DFT results

## Ba2Ca2InGa3Al4 (#107)
PET-OMat-S (machine-learned potential) results
lowest ω_opt(Γ) (< 0 if imaginary): 49.78 1/cm

## Nb3S5Te (#8)
HSE06+D3(BJ) results
calculated bandgap energy: 0.00 eV

## elemental silicon (#55)
r2SCAN+rVV10 results
calculated smallest valence-to-conduction band gap at the same k-point: 1.236 eV
lab value: Si (Fd-3m): smallest direct gap 3.37 eV (0 K, at Gamma point)

## Hf2ZrRh (#123), +1.6% uniaxial deformation along [110], cell otherwise fixed
DFT-HSE06 results
calculated bandgap energy: 0.00 eV

## Nb4Mo3Pt (#47), (001) plane strained biaxially by +4.5%, remaining dimensions unchanged
DFT-r2SCAN results
remark: without LO-TO splitting
top zone-centre optical mode: 218 1/cm

## Hf3ZrSe8 (#10)
DFT-HSE06 results
volumetric mass density: 6.928 g/cm³
average distance from each atom to its closest neighbor: 2.625 Å
cell parameter a: 6.589 Å
lattice parameter b: 3.804 Å
length of lattice vector c: 12.03 Å
angle β between the conventional lattice vectors a and c: 90.01 °

## Zn2GeSe4 (#121)
DFT-PBEsol results
formation enthalpy: -0.48 eV/atom

## K2TiCl2I4 (#12)
HLE16 results
remark: doubtful
reciprocal of the direction-averaged inverse hole effective mass: 1.379 m0

## diplatinum silicide (#139), shear strain of +3.6% between the [110] and [001] directions
DFT-r2SCAN results
remark: without LO-TO splitting
top zone-centre optical mode: 351 1/cm

## GaAl3N2P2 (#35)
MACE-MPA-0 (machine-learned potential) results
remark: without LO-TO splitting
top zone-centre optical mode: 520 1/cm

## Cr2AlGaS6 (#8)
DD-r2SCANH results
maximum local spin moment: 2.952 μ_B

## CaClBr (#11)
DFT-PBEsol results
V/N: 27.5 Å^3/atom

## MgHg3S2Te2 (Amm2)
r2SCANh results
calculated smallest valence-to-conduction band gap at the same k-point: 0.582 eV

## indium gallium zinc oxide (#160)
SCAN results
calculated smallest valence-to-conduction band gap at the same k-point: 1.633 eV
lab value: InGaZnO4 (R-3m): band gap 3.27 eV (powder, optical gap)

## Ca2Cd2AsS2Cl (#44), constrained to the Ca2Mg2AsS2Cl lattice
DFT-PBEsol results
remark: without LO-TO splitting
top zone-centre optical mode: 304 1/cm

## BaMgAsH (#156)
DFT-PBEsol results
lowest ω_opt(Γ) (< 0 if imaginary): 96.03 1/cm
mean electronic dielectric constant ε_∞: 8.713
static refractive index n(0) averaged over directions: 2.952